Task: estimate the PET-OMAD-S (machine-learned potential) result for InYSc2N4 (indium yttrium scandium nitride) (Pmm2).
Answer: G_VRH 59.40 GPa, Young's modulus (Voigt–Reuss–Hill average) 157.1 GPa, Poisson's ratio (Voigt–Reuss–Hill average) 0.322, polycrystalline longitudinal elastic wave velocity v_l 6.701 km s⁻¹, transverse sound velocity v_t of the polycrystalline aggregate 3.434 km s⁻¹ and Debye temperature from elastic wave velocities 470.6 K

Task: estimate the PET-OMAD-S (machine-learned potential) result for α-cadmium sulfate (Pmn2_1) ((001) biaxial strain, ε = +1.5%).
Answer: strain energy E_s 2.106 meV per atom and mean in-plane stress (negative in compression) 1.828 GPa

Q: What does PET-OMat-S (machine-learned potential) give for Sn3Si2GeO12 (P2) (under 2.5 GPa)?
A: The volume is 14 Å3/atom.

Q: What does DFT-LDA give for tetradymite-type Sb2SeTe2 (R-3m) (remark: without LO-TO splitting)?
A: The top zone-centre optical mode is 180 cm⁻¹.
Measurements on it find a highest zone-centre phonon of 168 cm⁻¹ (rhombohedral tetradymite-type, 300 K, polarised micro-Raman).

Task: estimate the r2SCAN meta-GGA result for AlBN2 (P3m1).
Answer: volume 8 Å3/atom

Q: What does r2SCAN meta-GGA give for Ga2Al2PAs3 (P-4m2) (-0.5% biaxial strain in the (001) plane)?
A: The orientationally averaged effective hole mass (harmonic average) is 0.232 m₀, the strain energy E_s is 0.415 meV per atom and the mean in-plane stress (negative in compression) is -0.625 GPa.

Task: estimate the DFT (PBE) result for TaTiSi (P3212).
Answer: E_f -0.4 eV atom⁻¹

Task: estimate the MACE-MPA-0 (machine-learned potential) result for wurtzite indium antimonide.
Answer: lowest optical-branch frequency at the BZ center (negative for an imaginary mode) 35.34 cm⁻¹